DFT results

At the r2SCAN+U level, V$_3$MgSi$_2$O$_8$ in No. 15 shows a shear modulus G of 112 GPa and a Young's modulus of 282 GPa.
According to r2SCAN, OsMn$_4$Tc$_3$ in No. 6 has a shear modulus G of 65 GPa and a Young's modulus of 174 GPa.
At the r2SCAN level, V$_4$ScTm$_3$Ge$_4$ in No. 99 shows a shear modulus G of 64 GPa and a Young's modulus of 156 GPa.
According to r2SCAN+rVV10, cubic germanium telluride in No. 225 has a shear modulus G of 48 GPa and a Young's modulus of 111 GPa. In experiments on GeTe (R3m), the shear modulus is 23.4 GPa (ultrasonic pulse-echo time of flight). In experiments on GeTe (rhombohedral, R3m), the Young's modulus is 58.5 GPa (ceramic, 300 K, derived from ultrasonic sound velocities).
According to r2SCAN, rhombohedral CuLaO$_3$ has a shear modulus G of 69 GPa and a Young's modulus of 184 GPa.
According to r2SCAN, D019 PtCo$_3$ has a shear modulus G of 97 GPa and a Young's modulus of 256 GPa.
At the r2SCAN+U level, Li$_2$NiMnP$_2$O$_8$ in No. 11 shows a shear modulus G of 55 GPa and a Young's modulus of 140 GPa.
At the r2SCAN level, Cs$_8$CrO$_5$N$_9$F in No. 5 shows a shear modulus G of 3 GPa and a Young's modulus of 9 GPa.
According to PBEsol, CoRe$_3$ in No. 223 has a shear modulus G of 132 GPa and a Young's modulus of 354 GPa.
At the r2SCAN level, Co6BeSi12 in C2/m shows a shear modulus G of 70 GPa and a Young's modulus of 189 GPa.
According to r2SCAN, AlCdCuS$_3$ in No. 8 has a shear modulus G of 28 GPa and a Young's modulus of 74 GPa.
According to r2SCAN+rVV10, Bi$_2$Li in No. 12 has a shear modulus G of 9 GPa and a Young's modulus of 25 GPa.